Computed values

1. anatase-type zirconium(IV) oxide: r²SCAN modulus of elasticity in shear 40 GPa, Young's modulus 111 GPa [experiment: ZrO2 (baddeleyite, P21/c): shear modulus 97 GPa; ZrO2 (phase not stated): Young's modulus 210 GPa (ceramic, sintered)]
2. ScMn6Sn6 in P6/mmm: r²SCAN (remark: the magnetic order is undecided) maximum local moment m_max 3.57 Bohr magnetons, volume magnetization μ_0M 0.00 T, unsigned degree of spin polarisation at E_F 0.00 %, E(lowest non-FM order) − E(FM) -4 meV per magnetic atom [experiment: ordered moment 2.15 μB (powder, for Mn, 2 K, neutron diffraction)]
3. chalcopyrite zinc germanium diphosphide in No. 122, substitutional In impurity at the Zn site (InZn): a hydrogen-like model (on r2SCAN's band mass) (remark: a hydrogen-like estimate) donor ionization energy 0.03 eV, depth of the defect's deepest level from the nearer band edge 0.03 eV
4. K5ScO4 in No. 59: r2SCAN+rVV10 total magnetic moment per atom 0.00 μB per atom
5. NaSrYWO6 in No. 216: r²SCAN total magnetic moment per atom 0.00 μB per atom
6. Ti63Fe in Fmm2: r²SCAN formation energy per atom 0.02 eV/atom
7. Co3RuGa4 in No. 47: r²SCAN modulus of elasticity in shear 100 GPa, Young's modulus 253 GPa
8. ordered Ga0.25Al0.75P in No. 215: DD-r2SCANH with spin-orbit coupling calculated bandgap energy 2.53 eV